PBE+D3(BJ) gives HfReS2Se2 [P-6m2] (-2.4% biaxial strain in the (0001) plane) an electronic density of states near the Fermi level (within about 0.2 eV) of 0.532 states/eV per atom.

GFN1-xTB (tight binding) predicts that Ni₃CoSi₄ [Pm] (uniaxial strain ε = +3% along [010]) (remark: doubtful: it relaxed to a cell whose proportions differ from the given one's by over 8%) has a ΔE vs. the undeformed cell of 2.461 meV/atom and a uniaxial tensile stress (negative in compression) of 1.996 GPa.

DFT-PBE gives Ge₃N₄ (germanium nitride) [P31c] ((0001) biaxial strain, ε = -2.4%) a mean atomic volume of 12 Å^3/atom.

DFT-PBEsol gives CSi₅N₈ [F4̄3m] a crystal density of 4.050 g/cm^3, an average nearest-neighbor distance of 1.724 Å, a lattice parameter a of 7.570 Å and an average of the 4 shortest interatomic distances from the C site of 1.632 Å.

DFT-PBEsol gives 2H-copper scandium oxide a crystal density of 4.626 g/cm^3, an average nearest-neighbor distance of 1.890 Å, a lattice parameter a of 3.208 Å, a lattice parameter c of 11.32 Å and an average of the 6 shortest interatomic distances from the Sc site of 2.111 Å. Measurements on CuScO2 (P63/mmc) find a = 3.219, c = 11.404 Å (300 K, diffraction).

rev-vdW-DF2 predicts that PbSiAs₂ [P3m1] has an electronic density of states near the Fermi level (within about 0.2 eV) of 0.351 states/eV per atom and an avg. Fermi velocity vF of 6.385 10⁵ m/s.

DFT-PBE predicts that TiReSi [P-62m] (+1% uniaxial strain along [0001]) has a lowest optical-branch frequency at the BZ center (negative for an imaginary mode) of 141.7 cm^-1.

DFT-PBEsol gives LuYO₃ [P2₁/m] (remark: without LO-TO splitting) a highest phonon wavenumber at q = 0 (without LO–TO splitting) of 602 cm^-1.

PBE+U predicts that NiMnCuF₆ [P4₂nm] has a formation energy of -2.4 eV atom⁻¹.

revPBE gives 6H-germanium carbide [P6₃mc] (starting from P63mc structure 2) (remark: doubtful: it includes the strain energy of another functional's geometry) an energy difference ΔE with respect to the R3̄m phase of -75.32 meV/atom.

DFT (LDA) predicts that Ga₄Mo [Immm] (at a pressure of 2 GPa) has a calculated bandgap energy of 0.0 eV.

DFT-PBE gives WCoP [Pnma] ((001) biaxial strain, ε = -1.2%) a mean atomic volume of 12 Å^3/atom.

DFT-PBEsol gives NaLi3Se2 [Cmme] a crystal density of 1.961 g/cm^3, an average nearest-neighbor distance of 2.430 Å, a lattice parameter a of 7.731 Å, a lattice parameter b of 9.111 Å, a lattice parameter c of 9.702 Å and an average of the 2 shortest interatomic distances from the Na site of 2.725 Å.

DFT (LDA) gives Mn₂LiS₄ [Fd3̄m] a mean atomic volume of 16 Å^3/atom.

SevenNet-0 (machine-learned potential) gives Ti₃HfN₄ [C2/m] ((100) biaxial strain, ε = -2.4%) a mean atomic volume of 10 Å^3/atom.

SevenNet-l3i5 (machine-learned potential) gives SnHfO₄ [P4̄m2] a mean atomic volume of 12 Å^3/atom.

PET-MAD-S 1.6+D3(BJ) (machine-learned potential) gives β-yttrium disilicate ((001) biaxial strain, ε = +1.5%) a mean atomic volume of 13 Å^3/atom. In the lab, unstrained Y2Si2O7 (C2/m) shows a volume of 12.91 Å³/atom (100 K, diffraction).

DFT-PBE gives PbSn₂In₃Li₂ [Pmmm] a total DOS at the Fermi energy of 0.446 states/eV per atom.

DFT-r2SCAN predicts that Cd₃Se₂Te [P3m1] (P3m1 atomic arrangement with 33% mixed pairs) has a calculated bandgap energy of 0.6 eV.

DFT-PBE predicts that BaPbSn2O6 [P4/mmm] (-3% uniaxial strain along [110]) has a me* of 0.21 m_e.

DFT-PBEsol predicts that In2GaAs3 [P3m1] (+1.5% biaxial strain in the (0001) plane) has a ΔE vs. the undeformed cell of 4.299 meV/atom and a direction-averaged in-plane stress σip (positive for tension) of 1.681 GPa.

DFT-PBEsol predicts that AlGa₄Sb₅ [I4̄] (remark: doubtful: it includes the strain energy of another functional's geometry) has a formation energy of -0.1 eV atom⁻¹.

DFT-r2SCAN predicts that AlHf₃C₂ MAX phase has a bulk modulus of 164 GPa.

DFT-PBEsol predicts that ScMn6Sn3Si3 [P-6m2] has a formation energy of -0.2 eV atom⁻¹.

PET-MAD-S 1.6 (machine-learned potential) gives MoV₃Ti₄N₄ [Pmm2] ((010) biaxial strain, ε = +1.5%) a mean atomic volume of 12 Å^3/atom.

rev-vdW-DF2 predicts that SnVSSe₃ [P3m1] has a formation energy of -0.5 eV atom⁻¹.

DFT-PBE gives GaSn2N [P63/mmc] (remark: doubtful: the k-mesh, or the interpolation on it, may be too coarse) an electronic density of states near the Fermi level (within about 0.2 eV) of 0.392 states/eV per atom.

CHGNet 0.3.0 (machine-learned potential) gives SiO2 [Ima2] (-1% biaxial strain in the (001) plane) a mean atomic volume of 18 Å^3/atom. Measurements on unstrained SiO2 (P3221) find a volume of 12.56 Å³/atom (diffraction).

DFT-PBE gives Co2Ni3CuAl6 [Cm] (-4.5% uniaxial strain along [001]) an electronic density of states near the Fermi level (within about 0.4 eV) of 0.486 states/eV per atom, a ΔE vs. the undeformed cell of 18.07 meV/atom and a uniaxial tensile stress (negative in compression) of -10.95 GPa.

DFT-PBE predicts that WO₃ (tungsten trioxide) [P4/nmm] ((001) biaxial strain, ε = -2%) has a lowest optical-branch frequency at the BZ center (negative for an imaginary mode) of -131.2 cm^-1.

r²SCAN+rVV10 predicts that IrAsF [P3m1] (at a pressure of 2 GPa) has a calculated bandgap energy of 0.0 eV.

DFT-PBE predicts that NiIr₂Fe [P4/mmm] (remark: not the ground state) has a crystal density of 15.95 g/cm^3, an average nearest-neighbor distance of 2.615 Å, a lattice parameter a of 3.806 Å, a lattice parameter c of 3.587 Å and an average of the 12 shortest interatomic distances from the Ir site of 2.640 Å.